PBE predicts that C_N (site 2 of 5) in Al₂N₅Sc₂Y in R3m (x_C = 20%) has a calculated electronic gap between occupied and empty levels of 0.000 eV.
LDA predicts that Nb₃S₄ in P6₃/m (remark: doubtful) has a N(E) within ~0.4 eV of E_F of 0.393 states/eV per atom.
PBE predicts that the Fe₃Ni₂(010) surface in Fmmm (film thickness 3.8 Å) has a ⟨d_NN⟩ of 2.404 angstrom, a slab thickness between the outermost nuclei of 1.878 angstrom and a smallest interatomic separation of 2.357 angstrom.
LDA predicts that neutral Ga_Al in AlGaO₃ in R3̄ (40-atom cell, chemical potentials of the pure elements) (remark: doubtful: it includes the strain energy of another functional's geometry) has an E_form of 3.1 eV.
r2SCAN gives Al₂As₃Ga₆In₄Sb₉ in Cm an alloy formation enthalpy from the R3m parent compounds Ga₂Al₂AsSb₃ and Ga₂In₂AsSb₃ of -2.286 meV per atom.
PBE+D3(BJ) gives a neutral O vacancy in h-MgO in P63/mmc (32-atom cell, Mg-rich) (remark: doubtful: it includes the strain energy of another functional's geometry) an E_form of 1.0 eV.
PBE+D3(BJ) gives MgZnAsCl in P3m1 an incompressibility of 30 GPa.
PBE predicts that the Ag₂Pd(001) surface in Immm (film thickness 17.3 Å) has a ⟨d_NN⟩ of 2.839 angstrom, a slab thickness between the outermost nuclei of 15.74 angstrom and a smallest interatomic separation of 2.815 angstrom.
PET-OMAD-S (machine-learned potential) gives neutral Cuᵢ in Te₂Zr in P3̄m1 (27-atom cell, Zr-rich growth conditions) (remark: doubtful: it includes the strain energy of another functional's geometry) an E_form of 0.2 eV.
PBE gives the (11-20) surface of MgZnO2 in P3m1 (9.9 Å film) an ionization potential of 5.8 eV.
PBE+D3(BJ) gives N_O in hexagonal ILiO₃ (x_N = 16.7%) a M_tot per cell of 1 Bohr magnetons and a maximum site-projected spin moment of 0.852 Bohr magnetons.
vdW-DF-cx gives the BiCuOSe(100) surface in P4/nmm (film thickness 3.9 Å) an electron affinity of 3.4 eV.
LDA gives a neutral N vacancy (next to 1 Al and 3 Ga) in InGa3Al2N6 in Cm (24-atom cell, from the pure elements) (remark: doubtful: it includes the strain energy of another functional's geometry) an E_form of 4.5 eV.
MACE-MPA-0 (machine-learned potential) gives a neutral S vacancy (site 2 of 2) in Sn2S3Te in Ima2 (24-atom cell, from the pure elements) an E_form of 1.1 eV.
r2SCAN predicts that ordered Cd₀.₇₅Zn₀.₂₅Se in Amm2 has an enthalpy of formation of -0.8 eV/atom.
PBEsol predicts that Hf_V in wakefieldite (O₄VY) (1 out of 6) has a calculated widest band gap in the vicinity of the Fermi level of 2.960 eV and a calculated electronic gap between occupied and empty levels of 0.000 eV. Experiment gives O4VY (I41/amd) an optical gap of 3.78 eV (at an unstated temperature, by optical absorption, on a single crystal).
r2SCAN gives a (110) film of CNb (thickness ≈ 13 Å) a work function of 3.8 eV.
r2SCAN gives Ge substituting for As in zinc-blende AlAs in F-43m (1 in 27) a lattice constant a of 5.682 angstrom, an avg. dopant–NN distance (4 neighbors) of 2.448 angstrom and a per-atom volume change ΔV/V_0 of 0.220 %.
PBE predicts that N₃Nb₂Ta in P6̄m2 has a lattice constant a of 2.953 angstrom and a c-axis lattice parameter of 8.653 angstrom.
PBE predicts that Zn_In (4-fold site) in InTe in I4/mcm (x_Zn = 6.25%) has a calculated electronic gap between occupied and empty levels of 0.000 eV.
PBE gives neutral v_O in Cr₂O₄V in Fd3̄m (28-atom cell, chemical potentials of the pure elements) (remark: doubtful: it includes the strain energy of another functional's geometry) an E_form of 4.8 eV.
PBE gives ordered TiSi₀.₅Ge₀.₅ in C2/m a volume of 15 Å3/atom.
PBE+D3(BJ) predicts that a sheet of WSSe in P-3m1 (2 layers) has an ionization potential of 5.6 eV.
PBEsol+U gives Cl_O (next to 1 V) in MoO₁₀TiV₂ in P4mm (x_Cl = 10%) a M_tot per cell of 1 Bohr magnetons and a maximum site-projected spin moment of 0.829 Bohr magnetons.
optB88-vdW predicts that MoN₂Ta in P3̄m1 has a N(E) within ~0.2 eV of E_F of 0.406 states/eV per atom and a mean Fermi speed of 5.934 10⁵ m/s.
PBEsol predicts that the ordered Ta₀.₅Nb₀.₅N(112̄0) surface in P6̄m2 (film thickness 7.4 Å) (remark: doubtful: it includes the strain energy of another functional's geometry) has a surface energy σ of 3.0 J m⁻².
r2SCAN gives HfWO5 in Pm a m_e* of 0.74 mₑ.
PBE gives Si substituting for B in CsBe2BO3F2 in R32 (1 in 4) an energy of substitution of 2.1 eV.
PET-OMat-S (machine-learned potential) predicts that neutral Coᵢ in CoHfSi in Imm2 (biaxial ε_∥ = -0.75%, (110) plane in the ordered lattice's basis, cell size 24 atoms, μ_i at pure-element values) has an E_form of -1.8 eV.
r2SCAN gives the (101) face of tetrataenite (FeNi) (film thickness 16.5 Å) a work function of 4.9 eV.
PBEsol predicts that As_Sb in InSb in P3m1 (1 out of 18) has a lattice constant a of 4.582 angstrom, a c-axis lattice parameter of 7.545 angstrom, an avg. dopant–NN distance (4 neighbors) of 2.679 angstrom and a per-atom volume change ΔV/V_0 of -1.179 %.
PBEsol predicts that GeMgO₃ in C2/m has a mean Mg–neighbor distance (6 nearest neighbors) of 2.083 angstrom.